Calculated properties

crystal	space group	lab value	theory	mean atomic volume [Å³/atom]
Cu2Mg(PO4)2	No. 5	-	DFT (r2SCAN)	10.9
Sc2FeCu	P4/mmm	-	DFT (r2SCAN)	16.8
La4Mg3	No. 139	-	DFT (r2SCAN)	31.9
SrCaSi	F-43m	SrCaSi (Pnma): volume 30.63 Å³/atom (diffraction)	DFT (r2SCAN)	33.8
Ba2ScHfS6	Fm-3m	-	r2SCAN+rVV10	24.7
LiMgPdSn-type FeCoRuSi	-	-	DFT (r2SCAN)	11.9
Y2IrCu3Ga4	No. 115	-	DFT (r2SCAN)	16.9
LiRuPdSi	No. 216	-	DFT (r2SCAN)	12.2
YCo2Sn2	No. 11	-	DFT (r2SCAN)	19.3
CaNi5B2	No. 71	-	DFT (r2SCAN)	11.1
AcAgMgTe3	No. 11	-	r2SCAN+rVV10	30.1
Sr2PtHfO6	No. 14	-	DFT (r2SCAN)	12.9
FrTl3Br8	P-3m1	-	r2SCAN+rVV10	49.2
KYCoBr6	C2	-	r2SCAN+U+rVV10	32.6
MnPt3Al2	No. 74	-	DFT (r2SCAN)	14.4
skutterudite LaCo4Sb12	-	-	DFT (r2SCAN)	22.8
Ag3CuSe2	Ibam	-	DFT (r2SCAN)	20.4
Ca6Pd5	Immm	-	DFT (r2SCAN)	23.6
WIr2	No. 63	-	DFT (r2SCAN)	14.6
Na2ScTiS4	P2/m	-	DFT (r2SCAN)	19.4
Ag4Zn4In	I4/mmm	-	DFT (r2SCAN)	16.5
Rb3Tl2AgCl6	No. 12	-	r2SCAN+rVV10	31.1
YbTaRu2	P4/mmm	-	DFT (r2SCAN)	17.2
C10H10N2O3	No. 2	-	r2SCAN+rVV10	8.4